First-principles data

Q: What does DFT (LDA) give for Ge incorporated on the Ga sublattice (site 1 of 2) in trigonal Ga2 In1 P3 [P3m1] (1/8 substitution) (remark: doubtful)?
A: The total spin moment per cell is 0.000 μB and the maximum site-projected spin moment is 0.000 μB.

Task: estimate the HSE06@PBE result for a (010) film of InAl2P3 (about 12 Å thick ({110} on the underlying cubic axes)).
Answer: E_vac − E_VBM 5.97 eV

Q: What does PW91 give for a (10-10)-oriented surface of hcp Al (12.3-Å-thick slab) (remark: doubtful)?
A: The density of electronic states g(E) within roughly 0.2 eV on either side of the Fermi level is 0.426 states/eV per atom.

Q: What does HSE06@PBE give for a two-dimensional (2D) nanosheet of Pt4 S3 Te5 (remark: doubtful)?
A: The E_vac − E_VBM is 4.99 eV.

Q: What does DFT (LDA) give for a slab cut parallel to the (001) plane of Sn (thickness ≈ 9 Å)?
A: The calculated band gap is 0.00 eV.

Q: What does MACE-MPA-0 (machine-learned potential) give for a two-dimensional (2D) nanosheet of orthorhombic Bi1 Ir2 Nb1 S8 [Pmn2_1] (1-layer slab) (remark: doubtful: it includes the strain energy of another functional's geometry)?
A: The formation energy is -0.41 eV/atom.

Q: What does PET-OMat-S (machine-learned potential) give for rhombohedral Hg2 S5 Zn3 [R3m]?
A: The shear modulus (VRH average) is 23.61 GPa, the Hill Young's modulus EH is 62.41 GPa, the Poisson's ratio (Hill) is 0.322, the isotropic aggregate VP is 4.032 km/s, the transverse sound velocity vt of the polycrystalline aggregate is 2.066 km/s and the Debye temperature from elastic wave velocities is 243.2 K.

Q: What does HSE06@PBE give for monoclinic Hf1 O4 Zr1 [C2/m]?
A: The calculated largest energy gap near the Fermi level is 5.998 eV and the calculated energy of the lowest unoccupied state relative to the highest occupied state is 5.998 eV.

Task: estimate the PBE+D3 result for Sb4Se3Te2S [Pm].
Answer: calculated band gap 0.18 eV

Task: estimate the DFT (LDA) result for a (110)-oriented surface of cubic Ag1 Ba2 Sb1 [Fm-3m] (11.6-Å-thick slab).
Answer: E_vac − E_VBM 3.05 eV

Q: What does HSE06@PBE give for a (010)-oriented surface of monoclinic Nb1 O5 Ta1 [P2_1/m] (7.7-Å-thick slab)?
A: The calculated minimum vertical band gap is 5.041 eV.

Task: estimate the DFT-r2SCAN result for a neutral F vacancy in LiBaF3 [Pm-3m] (40-atom cell).
Answer: total spin moment per cell 1 μB and maximum site-projected spin moment 0.026 μB

Task: estimate the DFT-PBEsol result for a neutral Fe vacancy (site 1 of 2) in orthorhombic Fe2 Ni3 Pt3 [Pmm2] (supercell size: 32 atoms).
Answer: average outward relaxation of the first-neighbor shell around the defect -0.003 Å and displacement d_max of the most displaced host atom 0.026 Å

Q: What does GFN1-xTB (tight binding) give for B6N3AsP2 [P31m]?
A: The bulk modulus B0 is 211 GPa.

Task: estimate the revPBE result for the (001) surface of α-cristobalite GeO2 [P41212] (5.5 Å film).
Answer: E_vac − E_VBM 7.74 eV

Q: What does PBE0 give for Sb incorporated on the S sublattice (next to 3 Mg and 1 Zn) in monoclinic Cd1 Mg2 S4 Zn1 [Pm] (1/16 substitution)?
A: The calculated largest energy gap near the Fermi level is 1.282 eV, the calculated energy of the lowest unoccupied state relative to the highest occupied state is 0.000 eV and the maximum site-projected spin moment is 0.331 μB.

Q: What does DFT-PBEsol give for a neutral S vacancy in trigonal Cd1 Pb2 S2 Se1 [P-3m1] (24-atom supercell, referenced to the pure elements) (remark: doubtful)?
A: The energy of formation is 2.23 eV.

Task: estimate the DFT-PBE result for cubic Mn [Fm-3m] (remark: doubtful).
Answer: density of electronic states g(E) within roughly 0.4 eV on either side of the Fermi level 1.493 states/eV per atom

Q: What does DFT-PBE give for tetragonal Al2 As4 B1 Ga1 [P-42m]?
A: The calculated band gap is 0.48 eV.

Task: estimate the optB88-vdW result for La2Ru6SiGe3 [P-6m2] (remark: doubtful: it includes the strain energy of another functional's geometry).
Answer: formation energy -0.34 eV/atom

Q: What does SevenNet-l3i5 (machine-learned potential) give for monoclinic K1 O12 Rb3 Ta4 [Cm]?
A: The cell volume per atom is 17.1 Å3/atom.

Task: estimate the DFT-PBEsol result for a (0001)-oriented surface of trigonal Cu2 P2 Zr1 [P-3m1] (18.3-Å-thick slab).
Answer: nearest-neighbor distance averaged over all atoms 2.328 Å, slab thickness d between the centres of the outermost atoms 15.86 Å and shortest interatomic distance 2.190 Å

Q: What does DFT-PBE give for a neutral In vacancy in Nb2InC MAX phase [P6_3/mmc] (supercell size: 32 atoms)?
A: The density of electronic states g(E) within roughly 0.4 eV on either side of the Fermi level is 0.475 states/eV per atom.

Q: What does DFT-PBE give for a two-dimensional (2D) nanosheet of Re2 S6 W1?
A: The work function Φ is 4.03 eV.

Q: What does DFT-r2SCAN give for a neutral As vacancy (site 3 of 3) in Ga2Al2PAs3 [P1] (32-atom cell) (remark: doubtful)?
A: The total spin moment per cell is 1 μB.

Q: What does DFT-PBEsol give for a (100)-oriented surface of orthorhombic perovskite LaScO3 (5.8-Å-thick slab)?
A: The electron affinity is 2.01 eV.

Task: estimate the WC result for orthorhombic Si6 Ta2 Ti1 [C222] (remark: doubtful: it includes the strain energy of another functional's geometry).
Answer: formation energy -0.60 eV/atom

Q: What does DFT-HSE06 give for a two-dimensional (2D) nanosheet of Bi1 Sb1 Se1 Te2?
A: The calculated band gap is 1.10 eV.

Task: estimate the DFT-HSE06 result for a slab cut parallel to the (001) plane of Ge1 O4 Sn1 (film thickness ca. 8 Å, Miller indices {101} referred to the underlying tetragonal lattice).
Answer: E_vac − E_VBM 8.52 eV

Task: estimate the WC result for zinc-blende CdS [F-43m].
Answer: cell volume per atom 24.9 Å3/atom
In experiments on it, the volume is 24.81 Å³/atom (diffraction).

Task: estimate the DFT-PBE result for a neutral Pb vacancy in PbPd2As2 [P4/nmm] (30-atom cell, from the pure elements).
Answer: energy of formation 0.81 eV

Task: estimate the DFT-r2SCAN result for W3Ge2Si4 [C2/m].
Answer: formation energy -0.14 eV/atom